First-principles data

r2SCAN meta-GGA gives ordered AlP₀.₅As₀.₅ (R3m) (+1% biaxial strain in the (0001) plane, other dimensions held) an E_strained − E_unstrained of 2.725 meV atom⁻¹ and a mean biaxial stress (tension positive) of 2.011 GPa.
GGA-PBEsol gives TiTaNbN3 (Imm2) (-0.5% uniaxial strain along [010]) a DOS within ~0.2 eV of EF of 0.397 states/eV per atom, an E_strained − E_unstrained of 0.556 meV atom⁻¹ and a uniaxial stress (tension positive) of -3.476 GPa.
GGA-PBEsol predicts that wurtzite GaN (+2% biaxial strain in the (0001) plane) has an average volume per atom of 11.7 Å³ per atom. Experimentally, unstrained GaN (P63mc) has a volume of 11.52 Å³/atom (diffraction).
GGA-PBEsol gives Al₄Zr₂C₅ (R3̄m) (+0.75% biaxial strain in the (0001) plane) a DOS within ~0.4 eV of EF of 0.174 states/eV per atom, an E_strained − E_unstrained of 1.874 meV atom⁻¹ and a mean biaxial stress (tension positive) of 3.410 GPa.